crystal & symmetry & theory & atomic volume [Å³/atom] & experiment \\
\hline
delafossite ScCuO2 & R-3m & CHGNet 0.3.0 (machine-learned potential) & 13.0 & volume 12.75 Å³/atom (diffraction) \\